DFT results

| formula | space group | system | functional | remark | result | measured |
|---|---|---|---|---|---|---|
| In3Ga3SSe5 | - | Zn substituting for Ga (next to 1 In, 2 S and 1 Se) in a sheet, 1 in 9 | HSE06 | doubtful: it includes the strain energy of another functional's geometry | energy of substitution 0.75 eV | - |
| K2NaBP2 | No. 12 | - | LDA | - | V/N 25.0 A^3/atom | volume 27.16 Å³/atom (diffraction) |